DFT (LDA) gives Mo2Re2TaP5 in Amm2, orthorhombic a cell volume per atom of 14.1 A^3/atom.

PET-OMAD-S+D3(BJ) (machine-learned potential) gives InSc3Y2N6 in C2/m, monoclinic a cell volume per atom of 12.1 A^3/atom.

DFT-PBE predicts that ordered Ge0.5Si2.5N4 in Pm, monoclinic (+1.5% [010] uniaxial strain) has a cell volume per atom of 11.0 A^3/atom.

DFT-PBE gives Pb7S6Se in C2/m, monoclinic a cell volume per atom of 27.5 A^3/atom.

PBE+D3(BJ) predicts that GaInSSe in P-6m2, hexagonal ((0001) in-plane biaxial strain of +1%) has a cell volume per atom of 25.4 A^3/atom.

DFT (LDA) predicts that Zr2HfSe6 in P-3m1, trigonal has a cell volume per atom of 22.1 A^3/atom.

DFT (r2SCAN) predicts that Heusler MnNi2Sn in Fm-3m has a cell volume per atom of 13.6 A^3/atom. Experimentally, MnNi2Sn (Fm-3m) has a volume of 13.85 Å³/atom (diffraction).

PET-MAD-S 1.6 (machine-learned potential) predicts that alpha-Ga2O3 in R-3c (-3% biaxial strain in the (0001) plane) has a cell volume per atom of 9.3 A^3/atom. When unstrained Ga2O3 (C2/m) is measured, the volume is 10.44 Å³/atom (273 K, diffraction).

MACE-MPA-0+D3(BJ) (machine-learned potential) predicts that rhombohedral BTO has a cell volume per atom of 13.1 A^3/atom. Experiment gives BaTiO3 (R3m) a volume of 12.84 Å³/atom (diffraction).

DFT-PBE predicts that AlIn3P2As2 in R3m, rhombohedral has a cell volume per atom of 26.4 A^3/atom.

MACE-MPA-0 (machine-learned potential) predicts that NbTa2C3 in Ima2, orthorhombic has a cell volume per atom of 12.4 A^3/atom.

SCAN gives MgCu2-type Al2Sc a cell volume per atom of 18.0 A^3/atom.

PET-OMAD-S (machine-learned potential) predicts that MoV2S6 in P42/mnm, tetragonal (under an applied pressure of 15 GPa) has a cell volume per atom of 15.2 A^3/atom.

DFT-PBE gives AlFeCrSb in P21, monoclinic (-2% [001] uniaxial strain) a cell volume per atom of 15.2 A^3/atom.

MACE-MPA-0 (machine-learned potential) gives ordered Sc0.5In0.5N in P3m1, trigonal ((0001) in-plane biaxial strain of +3.6%) a cell volume per atom of 15.4 A^3/atom.

MACE-MPA-0 (machine-learned potential) gives SnHfPb2O6 in I4mm, tetragonal a cell volume per atom of 14.4 A^3/atom.

GFN1-xTB (tight binding) gives Al3P2As in Imm2, orthorhombic a cell volume per atom of 21.4 A^3/atom.

PBE+D3(BJ) predicts that ordered MoS1.5Te0.5 in P3m1, trigonal has a cell volume per atom of 18.8 A^3/atom.

PBE+U predicts that Cd2CoBiO6 in Cmc21 has a cell volume per atom of 13.6 A^3/atom.

PBE+D3 predicts that rhombohedral aluminium carbide in R-3m, rhombohedral ((0001) in-plane biaxial strain of +1.6%) has a cell volume per atom of 11.7 A^3/atom. In the lab, unstrained Al4C3 (R-3m) shows a volume of 11.42 Å³/atom (diffraction).

PET-OMAD-S (machine-learned potential) gives ordered CdSe0.5Te0.5 in R3m, rhombohedral ((0001) in-plane biaxial strain of +2%) a cell volume per atom of 31.8 A^3/atom.

MACE-MPA-0 (machine-learned potential) predicts that CrWN2 in P4/mmm has a cell volume per atom of 9.3 A^3/atom.

PET-OMat-S (machine-learned potential) gives SbFeO2F2 in C2/c, monoclinic (under an applied pressure of 2 GPa) a cell volume per atom of 13.4 A^3/atom. Experimentally, SbFeO2F2 (C2/c) at ambient pressure has a volume of 13.15 Å³/atom (293 K, diffraction).

SevenNet-l3i5 (machine-learned potential) predicts that wolframite-type ScTaO4 in P2/c has a cell volume per atom of 12.0 A^3/atom.

DFT-PBEsol predicts that Pd2GeIn in C222, orthorhombic has a cell volume per atom of 17.0 A^3/atom.

DFT-PBEsol predicts that PdFe2 in C2/c has a cell volume per atom of 12.7 A^3/atom.

PET-MAD-S 1.6 (machine-learned potential) gives MoNbAs4 in Cm, monoclinic (-1.2% [010] uniaxial strain) a cell volume per atom of 17.7 A^3/atom.

PBE+U predicts that Rb2Co2As2O7 in Imm2 has a cell volume per atom of 19.6 A^3/atom.

MACE-MPA-0 (machine-learned potential) predicts that niobium phosphide in I41md, tetragonal ((001) in-plane biaxial strain of -3%) has a cell volume per atom of 15.1 A^3/atom.

SevenNet-0 (machine-learned potential) predicts that TaSiC2 in P63mc, hexagonal ((0001) in-plane biaxial strain of +3.6%) (remark: doubtful: it relaxed to a cell whose proportions differ from the given one's by over 8%) has a cell volume per atom of 12.3 A^3/atom.

rVV10 gives WNbTe4 in P-6m2, hexagonal a cell volume per atom of 27.4 A^3/atom.

PET-MAD-S 1.6 (machine-learned potential) gives PtSn3S8 in R-3m, rhombohedral a cell volume per atom of 23.0 A^3/atom.